W3MoS7Se (P3m1, no. 156), +1% biaxial strain parallel to (0001) by MACE-MPA-0+D3(BJ) (machine-learned potential) → volume per atom 18.5 Å³/atom
TaCuCoAl (P4mm) by DFT (r2SCAN) → volume per atom 13.1 Å³/atom
Ga7AlN8 (P3m1, no. 156), -1% biaxial strain parallel to (0001) by MACE-MPA-0 (machine-learned potential) → volume per atom 11.4 Å³/atom
MoSeTe (P-6m2, no. 187) by SevenNet-0+D3(BJ) (machine-learned potential) → volume per atom 22.2 Å³/atom
CuZn5O6 (P-4m2, no. 115) by SevenNet-l3i5 (machine-learned potential) → volume per atom 12.3 Å³/atom
TiRuNi2Si8 (P2/m, no. 10), under an applied pressure of 4 GPa by DFT (r2SCAN) → volume per atom 13.9 Å³/atom
RbSnClI2 (P4/mmm), at 4 GPa by PET-OMAD-S (machine-learned potential) → volume per atom 35.3 Å³/atom
Pb3C2Ge (P63mc, no. 186) by PET-OMat-S (machine-learned potential) → volume per atom 23.5 Å³/atom
ZrNiSi4 (R-3m, no. 166) by DFT (PBEsol) → volume per atom 15.4 Å³/atom
Ge2SiC (P-6m2, no. 187), under an applied pressure of 1.5 GPa by DFT (LDA) → volume per atom 18.8 Å³/atom
Sn4GeS5Se5 (P3m1, no. 156), -3% biaxial strain parallel to (0001) by PET-OMat-S+D3(BJ) (machine-learned potential) → volume per atom 22.9 Å³/atom
ZrSSe (P3m1, no. 156) by PBE+D3(BJ) → volume per atom 22.9 Å³/atom
δ′-NbN (P63/mmc, no. 194) by MACE-MPA-0 (machine-learned potential) → volume per atom 10.9 Å³/atom; vs experiment: volume 10.55 Å³/atom (diffraction)
Nb3CrN4 (Imm2, no. 44), -1.5% biaxial strain parallel to (010) by DFT (r2SCAN) → volume per atom 10.0 Å³/atom
Ge (P43212) by PET-OMat-S (machine-learned potential) → volume per atom 21.7 Å³/atom; vs experiment: volume 20.45 Å³/atom (diffraction)
cubic BP by DFT (r2SCAN) → volume per atom 11.6 Å³/atom; vs experiment: volume 11.68 Å³/atom (diffraction)
MgZnO2 (P3m1, no. 156), +1.6% biaxial strain parallel to (0001) by rigid-ion Morse (force field) → volume per atom 11.9 Å³/atom
VB2 (P63/mmc, no. 194) by MACE-MPA-0 (machine-learned potential) → volume per atom 8.4 Å³/atom; vs experiment: VB2 (P6/mmm): volume 7.93 Å³/atom (295 K, diffraction)
Au3Ag3Sn2 (Pmm2), +1.6% uniaxial strain along [010] by PET-OMAD-S (machine-learned potential) → volume per atom 18.8 Å³/atom
La4LuSc3O12 (P-1, no. 2), [001] axis strained uniaxially by -1% by DFT (PBEsol) → volume per atom 13.4 Å³/atom
GeSiCSn (R3m, no. 160) by DFT (LDA) → volume per atom 16.9 Å³/atom
NbWSSe3 (P3m1) by GFN1-xTB (tight binding) (remark: doubtful: it relaxed to a cell whose proportions differ from the given one's by over 8%) → volume per atom 17.8 Å³/atom
Zr4Al2CN (P-3m1), -1.2% biaxial strain in the (0001) plane by PET-OMAD-S (machine-learned potential) → volume per atom 16.2 Å³/atom
GeSiN2O (Cm, no. 8), [100] axis strained uniaxially by -1% by PET-OMat-S (machine-learned potential) → volume per atom 13.0 Å³/atom
In2NSb (Pmn21, no. 31) by DFT (PBE) → volume per atom 24.1 Å³/atom
V2TaTiC4 (P2/c, no. 13), +1.5% biaxial strain parallel to (100) by DFT (r2SCAN) → volume per atom 10.0 Å³/atom
AlN (Fm-3m), -0.8% biaxial strain in the (111) plane by PBE+D4 → volume per atom 8.1 Å³/atom; vs experiment: unstrained AlN (P63mc): volume 10.43 Å³/atom (diffraction)
LaBi2FeO6 (R3), at 15 GPa by DFT (PBEsol) → volume per atom 12.9 Å³/atom
SnGe9 (Imm2, no. 44), under an applied pressure of 2 GPa by PET-OMAD-S (machine-learned potential) → volume per atom 23.1 Å³/atom
Ga5Al2P2As5 (R3m, no. 160) by PET-MAD-S 1.6+D3(BJ) (machine-learned potential) → volume per atom 21.8 Å³/atom
GaScN2 (P3m1) by MACE-MPA-0 (machine-learned potential) → volume per atom 10.6 Å³/atom
WMoO6 (P21, no. 4), -2% biaxial strain parallel to (001) by DFT (r2SCAN) → volume per atom 13.8 Å³/atom